Computed values

Calculations on the nickel platinum silver oxide NiPtAg2O4 (P2/m) (-3% [010] uniaxial strain) with PET-OMat-S (machine-learned potential) yield an average volume per atom of 13.2 Å³/atom.
Calculations on Si2CSn (Fmm2) ((010) in-plane biaxial strain of +1.5%) with PET-OMAD-S (machine-learned potential) yield an average volume per atom of 18.8 Å³/atom.
Calculations on Mo with HISS yield an average volume per atom of 15.3 Å³/atom. Experimentally, Mo (Im-3m) has a volume of 15.58 Å³/atom (diffraction).
Calculations on Ga6InAs5Sb2 (Imm2) ((001) in-plane biaxial strain of +1%) with DFT-r2SCAN yield an average volume per atom of 25.5 Å³/atom.